Calculated properties

Q: What does PBEsol, harmonic give for hexagonal BiTaS2 (P63/mmc) (element: Bi)?
A: The PBEsol frequency of the lowest zone-center optical mode (imaginary given as negative) is 12 cm^-1, the ω_max(Γ) (PBEsol, no NAC) is 386 cm^-1, the lowest phonon frequency at cell-doubling q-points (PBEsol, negative if imaginary) is 6 cm^-1, the most negative phonon frequency (PBEsol, 0 if no imaginary modes) is 0 cm^-1, the highest phonon frequency calculated with PBEsol is 386 cm^-1 and the average phonon frequency (PBEsol) is 206 cm^-1.

Q: What does PBEsol, harmonic give for hexagonal SrIr3Ge2 (P6/mmm) (element: Ge)?
A: The PBEsol frequency of the lowest zone-center optical mode (imaginary given as negative) is 73 cm^-1, the ω_max(Γ) (PBEsol, no NAC) is 272 cm^-1 and the highest phonon frequency calculated with PBEsol is 294 cm^-1.

Task: estimate the PBEsol, harmonic result for tetragonal ZrN2 (I4/mcm).
Answer: PBEsol frequency of the lowest zone-center optical mode (imaginary given as negative) 257 cm^-1, ω_max(Γ) (PBEsol, no NAC) 923 cm^-1, lowest phonon frequency at cell-doubling q-points (PBEsol, negative if imaginary) 150 cm^-1, most negative phonon frequency (PBEsol, 0 if no imaginary modes) 0 cm^-1, highest phonon frequency calculated with PBEsol 923 cm^-1 and average phonon frequency (PBEsol) 450 cm^-1

Q: What does PBEsol, harmonic give for trigonal K2Si4O9 (P-3)?
A: The PBEsol frequency of the lowest zone-center optical mode (imaginary given as negative) is -16 cm^-1, the ω_max(Γ) (PBEsol, no NAC) is 1212 cm^-1, the lowest phonon frequency at cell-doubling q-points (PBEsol, negative if imaginary) is -14 cm^-1 and the highest phonon frequency calculated with PBEsol is 1257 cm^-1.
In the lab, K2Si4O9 (P-1) shows a highest zone-centre phonon of 1154 cm⁻¹ (powder, micro-Raman).

Task: estimate the PBEsol, harmonic result for CuNiCr2O6 (R3).
Answer: PBEsol frequency of the lowest zone-center optical mode (imaginary given as negative) 150 cm^-1, ω_max(Γ) (PBEsol, no NAC) 613 cm^-1, lowest phonon frequency at cell-doubling q-points (PBEsol, negative if imaginary) 98 cm^-1, most negative phonon frequency (PBEsol, 0 if no imaginary modes) 0 cm^-1, highest phonon frequency calculated with PBEsol 631 cm^-1 and average phonon frequency (PBEsol) 350 cm^-1

Q: What does PBEsol, harmonic give for rhombohedral NaTaN2 (R-3m)?
A: The PBEsol frequency of the lowest zone-center optical mode (imaginary given as negative) is 65 cm^-1, the ω_max(Γ) (PBEsol, no NAC) is 664 cm^-1, the lowest phonon frequency at cell-doubling q-points (PBEsol, negative if imaginary) is -19 cm^-1, the most negative phonon frequency (PBEsol, 0 if no imaginary modes) is -19 cm^-1 and the highest phonon frequency calculated with PBEsol is 701 cm^-1.

Task: estimate the PBEsol, harmonic result for PrPd2Bi (Fm-3m).
Answer: PBEsol frequency of the lowest zone-center optical mode (imaginary given as negative) 67 cm^-1, ω_max(Γ) (PBEsol, no NAC) 127 cm^-1, lowest phonon frequency at cell-doubling q-points (PBEsol, negative if imaginary) -41 cm^-1, most negative phonon frequency (PBEsol, 0 if no imaginary modes) -41 cm^-1 and highest phonon frequency calculated with PBEsol 139 cm^-1

Task: estimate the PBEsol, harmonic result for tetragonal CsIn4As2 (I4/mmm) (element: Cs).
Answer: PBEsol frequency of the lowest zone-center optical mode (imaginary given as negative) 12 cm^-1, ω_max(Γ) (PBEsol, no NAC) 214 cm^-1, lowest phonon frequency at cell-doubling q-points (PBEsol, negative if imaginary) 4 cm^-1, most negative phonon frequency (PBEsol, 0 if no imaginary modes) 0 cm^-1, highest phonon frequency calculated with PBEsol 219 cm^-1 and average phonon frequency (PBEsol) 98 cm^-1

Q: What does PBEsol, harmonic give for CsBi2F7 (Cmmm)?
A: The PBEsol frequency of the lowest zone-center optical mode (imaginary given as negative) is -32 cm^-1, the ω_max(Γ) (PBEsol, no NAC) is 443 cm^-1, the lowest phonon frequency at cell-doubling q-points (PBEsol, negative if imaginary) is -39 cm^-1, the most negative phonon frequency (PBEsol, 0 if no imaginary modes) is -39 cm^-1 and the highest phonon frequency calculated with PBEsol is 484 cm^-1.

Q: What does PBEsol, harmonic give for orthorhombic HfTiMoB2 (Amm2)?
A: The PBEsol frequency of the lowest zone-center optical mode (imaginary given as negative) is 160 cm^-1, the ω_max(Γ) (PBEsol, no NAC) is 717 cm^-1, the lowest phonon frequency at cell-doubling q-points (PBEsol, negative if imaginary) is 63 cm^-1, the most negative phonon frequency (PBEsol, 0 if no imaginary modes) is 0 cm^-1, the highest phonon frequency calculated with PBEsol is 733 cm^-1 and the average phonon frequency (PBEsol) is 344 cm^-1.

Task: estimate the PBEsol, harmonic result for orthorhombic Ca3Mg4Si4 (Immm).
Answer: PBEsol frequency of the lowest zone-center optical mode (imaginary given as negative) 118 cm^-1, ω_max(Γ) (PBEsol, no NAC) 339 cm^-1, lowest phonon frequency at cell-doubling q-points (PBEsol, negative if imaginary) 70 cm^-1, most negative phonon frequency (PBEsol, 0 if no imaginary modes) 0 cm^-1, highest phonon frequency calculated with PBEsol 352 cm^-1 and average phonon frequency (PBEsol) 209 cm^-1

Task: estimate the PBEsol, harmonic result for rhombohedral Na2PbTeO6 (R-3) (element: Te).
Answer: PBEsol frequency of the lowest zone-center optical mode (imaginary given as negative) 53 cm^-1, ω_max(Γ) (PBEsol, no NAC) 704 cm^-1, lowest phonon frequency at cell-doubling q-points (PBEsol, negative if imaginary) -23 cm^-1, most negative phonon frequency (PBEsol, 0 if no imaginary modes) -23 cm^-1 and highest phonon frequency calculated with PBEsol 711 cm^-1

Q: What does PBEsol, harmonic give for cubic LiRh2Ge (Fm-3m)?
A: The PBEsol frequency of the lowest zone-center optical mode (imaginary given as negative) is 206 cm^-1, the ω_max(Γ) (PBEsol, no NAC) is 466 cm^-1, the lowest phonon frequency at cell-doubling q-points (PBEsol, negative if imaginary) is 123 cm^-1, the most negative phonon frequency (PBEsol, 0 if no imaginary modes) is 0 cm^-1, the highest phonon frequency calculated with PBEsol is 467 cm^-1 and the average phonon frequency (PBEsol) is 246 cm^-1.

Q: What does PBEsol, harmonic give for LaNi2Rh2Sn (Cmmm)?
A: The PBEsol frequency of the lowest zone-center optical mode (imaginary given as negative) is 73 cm^-1, the ω_max(Γ) (PBEsol, no NAC) is 285 cm^-1, the lowest phonon frequency at cell-doubling q-points (PBEsol, negative if imaginary) is -62 cm^-1, the most negative phonon frequency (PBEsol, 0 if no imaginary modes) is -62 cm^-1 and the highest phonon frequency calculated with PBEsol is 312 cm^-1.

Task: estimate the PBEsol, harmonic result for tetragonal HfAu4 (I4/m) (element: Au).
Answer: PBEsol frequency of the lowest zone-center optical mode (imaginary given as negative) 79 cm^-1, ω_max(Γ) (PBEsol, no NAC) 142 cm^-1, lowest phonon frequency at cell-doubling q-points (PBEsol, negative if imaginary) 44 cm^-1, most negative phonon frequency (PBEsol, 0 if no imaginary modes) 0 cm^-1, highest phonon frequency calculated with PBEsol 158 cm^-1 and average phonon frequency (PBEsol) 101 cm^-1

Task: estimate the PBEsol, harmonic result for monoclinic NaAgBi2S4 (P2/m) (element: Ag).
Answer: PBEsol frequency of the lowest zone-center optical mode (imaginary given as negative) 42 cm^-1, ω_max(Γ) (PBEsol, no NAC) 265 cm^-1, lowest phonon frequency at cell-doubling q-points (PBEsol, negative if imaginary) -40 cm^-1, most negative phonon frequency (PBEsol, 0 if no imaginary modes) -40 cm^-1 and highest phonon frequency calculated with PBEsol 271 cm^-1

Task: estimate the PBEsol, harmonic result for orthorhombic LaRe4Ge2 (Cmmm) (element: Ge).
Answer: PBEsol frequency of the lowest zone-center optical mode (imaginary given as negative) 97 cm^-1, ω_max(Γ) (PBEsol, no NAC) 251 cm^-1, lowest phonon frequency at cell-doubling q-points (PBEsol, negative if imaginary) 49 cm^-1, most negative phonon frequency (PBEsol, 0 if no imaginary modes) 0 cm^-1, highest phonon frequency calculated with PBEsol 273 cm^-1 and average phonon frequency (PBEsol) 159 cm^-1

Q: What does PBEsol, harmonic give for cubic ScNbOs2 (Fm-3m)?
A: The PBEsol frequency of the lowest zone-center optical mode (imaginary given as negative) is 171 cm^-1, the ω_max(Γ) (PBEsol, no NAC) is 293 cm^-1, the lowest phonon frequency at cell-doubling q-points (PBEsol, negative if imaginary) is 121 cm^-1, the most negative phonon frequency (PBEsol, 0 if no imaginary modes) is 0 cm^-1, the highest phonon frequency calculated with PBEsol is 351 cm^-1 and the average phonon frequency (PBEsol) is 191 cm^-1.

Task: estimate the PBEsol, harmonic result for NaRuAs (P4/nmm).
Answer: PBEsol frequency of the lowest zone-center optical mode (imaginary given as negative) 140 cm^-1, ω_max(Γ) (PBEsol, no NAC) 269 cm^-1, lowest phonon frequency at cell-doubling q-points (PBEsol, negative if imaginary) 33 cm^-1, most negative phonon frequency (PBEsol, 0 if no imaginary modes) 0 cm^-1, highest phonon frequency calculated with PBEsol 278 cm^-1 and average phonon frequency (PBEsol) 179 cm^-1

Task: estimate the PBEsol, harmonic result for tetragonal Na5AgTe3 (I-4m2) (element: Ag).
Answer: PBEsol frequency of the lowest zone-center optical mode (imaginary given as negative) 42 cm^-1, ω_max(Γ) (PBEsol, no NAC) 197 cm^-1, lowest phonon frequency at cell-doubling q-points (PBEsol, negative if imaginary) 24 cm^-1, most negative phonon frequency (PBEsol, 0 if no imaginary modes) 0 cm^-1, highest phonon frequency calculated with PBEsol 202 cm^-1 and average phonon frequency (PBEsol) 115 cm^-1

Task: estimate the PBEsol, harmonic result for Ru2AlSb (Fm-3m) (element: Sb).
Answer: PBEsol frequency of the lowest zone-center optical mode (imaginary given as negative) 189 cm^-1, ω_max(Γ) (PBEsol, no NAC) 270 cm^-1, lowest phonon frequency at cell-doubling q-points (PBEsol, negative if imaginary) 120 cm^-1, most negative phonon frequency (PBEsol, 0 if no imaginary modes) 0 cm^-1, highest phonon frequency calculated with PBEsol 336 cm^-1 and average phonon frequency (PBEsol) 196 cm^-1

Q: What does PBEsol, harmonic give for KNbO3 (Pnma)?
A: The PBEsol frequency of the lowest zone-center optical mode (imaginary given as negative) is 99 cm^-1, the ω_max(Γ) (PBEsol, no NAC) is 887 cm^-1, the lowest phonon frequency at cell-doubling q-points (PBEsol, negative if imaginary) is 73 cm^-1, the most negative phonon frequency (PBEsol, 0 if no imaginary modes) is 0 cm^-1, the highest phonon frequency calculated with PBEsol is 887 cm^-1 and the average phonon frequency (PBEsol) is 317 cm^-1.
As measured, KNbO3 (orthorhombic perovskite, Amm2) has a highest zone-centre phonon of 601 cm⁻¹ (ceramic, Raman).

Task: estimate the PBEsol, harmonic result for trigonal VCuBe4 (P-3m1).
Answer: PBEsol frequency of the lowest zone-center optical mode (imaginary given as negative) 156 cm^-1, ω_max(Γ) (PBEsol, no NAC) 813 cm^-1, lowest phonon frequency at cell-doubling q-points (PBEsol, negative if imaginary) 107 cm^-1, most negative phonon frequency (PBEsol, 0 if no imaginary modes) 0 cm^-1, highest phonon frequency calculated with PBEsol 813 cm^-1 and average phonon frequency (PBEsol) 409 cm^-1

Q: What does PBEsol, harmonic give for YCuSi (I41md)?
A: The PBEsol frequency of the lowest zone-center optical mode (imaginary given as negative) is 121 cm^-1, the ω_max(Γ) (PBEsol, no NAC) is 369 cm^-1, the lowest phonon frequency at cell-doubling q-points (PBEsol, negative if imaginary) is 72 cm^-1, the most negative phonon frequency (PBEsol, 0 if no imaginary modes) is 0 cm^-1, the highest phonon frequency calculated with PBEsol is 371 cm^-1 and the average phonon frequency (PBEsol) is 190 cm^-1.

Q: What does PBEsol, harmonic give for trigonal TiGe2O6 (P-31m)?
A: The PBEsol frequency of the lowest zone-center optical mode (imaginary given as negative) is 156 cm^-1, the ω_max(Γ) (PBEsol, no NAC) is 743 cm^-1, the lowest phonon frequency at cell-doubling q-points (PBEsol, negative if imaginary) is 103 cm^-1, the most negative phonon frequency (PBEsol, 0 if no imaginary modes) is 0 cm^-1, the highest phonon frequency calculated with PBEsol is 773 cm^-1 and the average phonon frequency (PBEsol) is 410 cm^-1.

Q: What does PBEsol, harmonic give for monoclinic Li3ZnSbO5 (Cm) (element: Sb)?
A: The PBEsol frequency of the lowest zone-center optical mode (imaginary given as negative) is 120 cm^-1, the ω_max(Γ) (PBEsol, no NAC) is 628 cm^-1, the lowest phonon frequency at cell-doubling q-points (PBEsol, negative if imaginary) is 35 cm^-1, the most negative phonon frequency (PBEsol, 0 if no imaginary modes) is 0 cm^-1, the highest phonon frequency calculated with PBEsol is 737 cm^-1 and the average phonon frequency (PBEsol) is 349 cm^-1.

Q: What does PBEsol, harmonic give for tetragonal NbO2 (I41/amd)?
A: The PBEsol frequency of the lowest zone-center optical mode (imaginary given as negative) is 177 cm^-1, the ω_max(Γ) (PBEsol, no NAC) is 550 cm^-1, the lowest phonon frequency at cell-doubling q-points (PBEsol, negative if imaginary) is -126 cm^-1, the most negative phonon frequency (PBEsol, 0 if no imaginary modes) is -126 cm^-1 and the highest phonon frequency calculated with PBEsol is 701 cm^-1.

Q: What does PBEsol, harmonic give for orthorhombic CaBN (Cmcm)?
A: The PBEsol frequency of the lowest zone-center optical mode (imaginary given as negative) is 156 cm^-1, the ω_max(Γ) (PBEsol, no NAC) is 1305 cm^-1, the lowest phonon frequency at cell-doubling q-points (PBEsol, negative if imaginary) is 95 cm^-1, the most negative phonon frequency (PBEsol, 0 if no imaginary modes) is 0 cm^-1, the highest phonon frequency calculated with PBEsol is 1328 cm^-1 and the average phonon frequency (PBEsol) is 437 cm^-1.

Q: What does PBEsol, harmonic give for Heusler HoAg2In?
A: The PBEsol frequency of the lowest zone-center optical mode (imaginary given as negative) is 95 cm^-1, the ω_max(Γ) (PBEsol, no NAC) is 132 cm^-1, the lowest phonon frequency at cell-doubling q-points (PBEsol, negative if imaginary) is 25 cm^-1, the most negative phonon frequency (PBEsol, 0 if no imaginary modes) is 0 cm^-1, the highest phonon frequency calculated with PBEsol is 151 cm^-1 and the average phonon frequency (PBEsol) is 96 cm^-1.

Task: estimate the PBEsol, harmonic result for trigonal NiSi4 (P3m1).
Answer: PBEsol frequency of the lowest zone-center optical mode (imaginary given as negative) 51 cm^-1, ω_max(Γ) (PBEsol, no NAC) 496 cm^-1, lowest phonon frequency at cell-doubling q-points (PBEsol, negative if imaginary) 29 cm^-1, most negative phonon frequency (PBEsol, 0 if no imaginary modes) 0 cm^-1, highest phonon frequency calculated with PBEsol 496 cm^-1 and average phonon frequency (PBEsol) 279 cm^-1

Q: What does PBEsol, harmonic give for cubic ScOs2Sb (Fm-3m) (element: Sb)?
A: The PBEsol frequency of the lowest zone-center optical mode (imaginary given as negative) is 163 cm^-1, the ω_max(Γ) (PBEsol, no NAC) is 274 cm^-1, the lowest phonon frequency at cell-doubling q-points (PBEsol, negative if imaginary) is 106 cm^-1, the most negative phonon frequency (PBEsol, 0 if no imaginary modes) is 0 cm^-1, the highest phonon frequency calculated with PBEsol is 330 cm^-1 and the average phonon frequency (PBEsol) is 175 cm^-1.

Task: estimate the PBEsol, harmonic result for monoclinic La2Be2O5 (C2/c).
Answer: PBEsol frequency of the lowest zone-center optical mode (imaginary given as negative) 50 cm^-1, ω_max(Γ) (PBEsol, no NAC) 818 cm^-1, lowest phonon frequency at cell-doubling q-points (PBEsol, negative if imaginary) 29 cm^-1, most negative phonon frequency (PBEsol, 0 if no imaginary modes) 0 cm^-1, highest phonon frequency calculated with PBEsol 899 cm^-1 and average phonon frequency (PBEsol) 402 cm^-1